When Ni3Pb2S2 (R-3m) (+3% biaxial strain in the (0001) plane) is calculated with DFT-r2SCAN, the lattice constant a is 5.795 angstrom, the cell length c is 13.31 angstrom, the density ρ is 8.425 g/cm^3, the mean nearest-neighbor separation is 2.358 angstrom, the shortest S nearest-neighbour distance is 2.166 angstrom and the maximum distance from S to its first-shell neighbors is 2.166 angstrom. Experimentally, unstrained Ni3Pb2S2 (shandite, R-3m) has a = 5.576, c = 13.658 Å. Experimentally, unstrained Ni3Pb2S2 (β, shandite, R-3m) has a density of 8.867 g/cm³ (X-ray).
When Lu₆AuCd (Pm3̄, #200) is calculated with DFT-r2SCAN, the average DOS within approximately ±0.2 eV of the Fermi level is 0.985 states/eV per atom.
When FeCo₂Si (Fm3̄m, #225) ((001) biaxial strain, ε∥ = +1%, ε⊥ = 0) is calculated with DFT-PBEsol, the ⟨vF⟩ is 2.737 10⁵ m/s, the largest on-site spin moment is 2.702 μ_B, the total energy per atom referenced to zero strain is 2.622 meV atom⁻¹ and the average in-plane stress (tensile positive) is 4.662 GPa. Measurements on unstrained FeCo2Si (L2_1 full Heusler, Fm-3m) find an ordered moment of 2.6 μB (for Fe, 300 K, XMCD at L2).
We ran PET-OMat-S (machine-learned potential) on CrVAs₂ (P3̄m1, #164) and found that its ΔHf is -0.28 eV per atom.
When Ti (P6/mmm) (+1% biaxial strain in the (10-10) plane) is calculated with DFT-r2SCAN, the lowest zone-center optical phonon frequency (negative if imaginary) is 147.8 cm^-1.
When BaSrZr2O6 (P4/mmm) is calculated with PBE0@PBE, the theoretical Eg^dir is 6.142 eV.
We ran DFT-PBE on PtAu₂NiSi₄ (Pm, #6) and found that its volume is 16.5 Å³/atom.
We ran rigid-ion Morse (force field) on andalusite (Al₂SiO₅) (uniaxially strained by +4.5% along [001], zero transverse strain) and found that its total energy per atom referenced to zero strain is 21.85 meV atom⁻¹ and its uniaxial stress (tension positive) is 14.20 GPa.